Computed values

1. NiSi₂P₃ (space group Cc): BEEF-vdW volume 18 Å³ per atom
2. C₈H₇NSe₂ (space group P2₁): r2SCAN+D4 volume 12 Å³ per atom
3. ordered Ti₄Mo₀.₅W₀.₅Ni₃ (space group I4/mmm): r2SCAN volume 14 Å³ per atom
4. Cu₂Mg₂Ba₃As₄ (space group P-3m1), uniaxially strained by -1% along [11-20]: HSE06 volume 26 Å³ per atom
5. barium rhodate (space group P6₃/mmc): vdW-DF2 volume 16 Å³ per atom
6. C₁₄H₂₄N₂NiO₁₅P₄ (space group C2/c), (001) in-plane biaxial strain of +1%: r2SCAN+rVV10 volume 9 Å³ per atom [measured: unstrained C14H24N2NiO15P4 (C2/c): volume 9.56 Å³/atom (293 K, diffraction)]
7. Ti₈SiC₃ (space group R-3m), (10-10) in-plane biaxial strain of -1.2%: r2SCAN volume 15 Å³ per atom
8. NiTiGe (space group P-62m), pressure: 20 GPa: r2SCAN volume 12 Å³ per atom